Calculated properties

Calculations on SrMg$_{2}$Bi$_{2}$ (P$\bar{3}$m1, no. 164) with PBE0@PBE yield a calculated E$_{g}$ of 1.7 eV.

Calculations on zinc-blende BN (at 10 GPa) with non-SCC DFTB (tight binding) yield a calculated E$_{g}$ of 9.2 eV. In experiments on BN (cubic, F-43m) at ambient pressure, the band gap is 6.2 eV (indirect).

With PBE+D3(BJ), we obtain for MgZnF$_{4}$ (I4$_{1}$md, no. 109) a calculated E$_{g}$ of 4.7 eV.

Calculations on WC-type NbN (at 1.5 GPa) with r²SCAN yield a calculated E$_{g}$ of 0.0 eV. In experiments on NbN (Fm-3m) at ambient pressure, the band gap is 0 eV (a metal, no gap).

With GLLB-SC, we obtain for antiperovskite K$_{3}$AuO (at 1.5 GPa) a calculated E$_{g}$ of 2.8 eV.

Calculations on Nb$_{3}$CN$_{2}$ (I4/mmm, no. 139) with GGA-PBEsol yield a calculated E$_{g}$ of 0.0 eV.

With r²SCAN, we obtain for HfZrCAs (P3m1, no. 156) a calculated E$_{g}$ of 0.0 eV.

With HSE06@PBE, we obtain for zinc-blende ZnS (F$\bar{4}$3m, no. 216) (at 5 GPa) a calculated E$_{g}$ of 3.7 eV. When ZnS (sphalerite, F-43m) at ambient pressure is measured, the band gap is 3.54 eV (298 K).

Calculations on rock-salt CaS (at 2 GPa) with DFT-LDA yield a calculated E$_{g}$ of 1.9 eV. As measured, CaS (Fm-3m) at ambient pressure has a band gap of 4.4 eV.

Calculations on defect chalcopyrite ZnAl$_{2}$Se$_{4}$ with HSE06@PBE yield a calculated E$_{g}$ of 3.2 eV. When it is measured, the band gap is 3.52 eV (13 K, optical energy gap).

With r²SCAN+rVV10, we obtain for ε-TiH2 (I4/mmm) (at 9 GPa) a calculated E$_{g}$ of 0.0 eV. Experiment gives TiH2 (Fm-3m) at ambient pressure a band gap of 0 eV (metallic, no gap).

With GW (G₀W₀@PBE), we obtain for Li$_{2}$CN$_{2}$ (I4/mmm, no. 139) a calculated E$_{g}$ of 5.9 eV.

With GW (G₀W₀@PBEsol), we obtain for zinc-blende CdSe (F-43m) a calculated E$_{g}$ of 1.2 eV. When it is measured, the band gap is 1.7 eV (sphalerite, 300 K, direct).

With GW (G₀W₀@PBE), we obtain for anatase TiO$_{2}$ a calculated E$_{g}$ of 3.6 eV. When it is measured, the band gap is 3.2 eV (anatase).

With HSE, we obtain for K$_{2}$Te (Fm$\bar{3}$m, no. 225) (+2% biaxial strain in the (001) plane, other dimensions held) a calculated E$_{g}$ of 2.8 eV.

With r²SCANh, we obtain for wurtzite MgTe (P63mc) a calculated E$_{g}$ of 3.7 eV. Measurements on it find a band gap of 3.49 eV (β, wurtzite, direct).